r2SCAN predicts that hexagonal ZrNi₇ in P-6m2, No. 187 has a bulk modulus B_0 of 193 GPa.
r2SCAN0 predicts that hexagonal K₂NbVS₄ in P-6m2, No. 187 has a calculated min. direct gap of 1.315 eV.
PBEsol gives hexagonal W₂Zr₃N₅ in P-6m2, No. 187 (on the lattice of W2Mo3N5) a density of states within about 0.2 eV of the Fermi energy of 0.217 states/eV per atom.
PBEsol gives La3YAu4Pb4 in C2/m a calculated bandgap of 0.00 eV.
PBEsol predicts that UH2O4 in Cmce has an orientationally averaged effective hole mass (harmonic average) of 1.691 m_0.
r2SCAN-L gives tetragonal W₄SiC in P4/mcc, No. 124 (remark: doubtful: it includes the strain energy of another functional's geometry) an E_form of 0.17 eV/atom.
PBEsol predicts that trigonal In₂Cu in P-3m1, No. 164 has an atomic volume of 20.6 A^3/atom.
HSE06 gives monoclinic NaHoO₂ in C2/m, No. 12 (P2/m order with 50% unlike pairs) (remark: doubtful: it includes the strain energy of another functional's geometry) an energy relative to the R-3m ordering of -0.291 meV atom⁻¹.
PBEsol predicts that orthorhombic Ni₂PtSi in Pmc2₁, No. 26 (on the lattice of Ni2GeSi) (remark: doubtful: the average over energy may be far from the value at the Fermi level itself, and can even change the other way) has a density of states within about 0.2 eV of the Fermi energy of 0.449 states/eV per atom.
rev-vdW-DF2 predicts that orthorhombic Mn₅Al₆ in Immm, No. 71 has a density of states within about 0.4 eV of the Fermi energy of 0.756 states/eV per atom, a spin polarization near E_F of -41.93 % and a highest spin magnetic moment among all atomic sites of 2.448 μ_B.
PBEsol gives cubic Cs₆TeSO₈F₂ in F-43m, No. 216 (-1.5% biaxial strain in the (111) plane) (remark: doubtful) an orientationally averaged effective hole mass (harmonic average) of 3.324 m_0.
PET-OMat-S (machine-learned potential) gives cubic Hg₃ZnS₄ in P-43m, No. 215 (P-42m order) an atomic volume of 25.1 A^3/atom.
PBEsol predicts that beta-CoGa (-1.5% biaxial strain in the (111) plane) has an atomic volume of 11.2 A^3/atom. In experiments on unstrained CoGa (Pm-3m), the volume is 11.98 Å³/atom (diffraction).
r2SCAN predicts that monoclinic K₄ThS₄ in C2/m, No. 12 has a calculated min. direct gap of 2.496 eV.
PBEsol predicts that Zr5Al3 in I4/mcm (-0.75% uniaxial strain along [001]) has an atomic volume of 20.0 A^3/atom.
PBEsol predicts that monoclinic Ti₃Si₅Ge in C2, No. 5 has an atomic volume of 14.1 A^3/atom.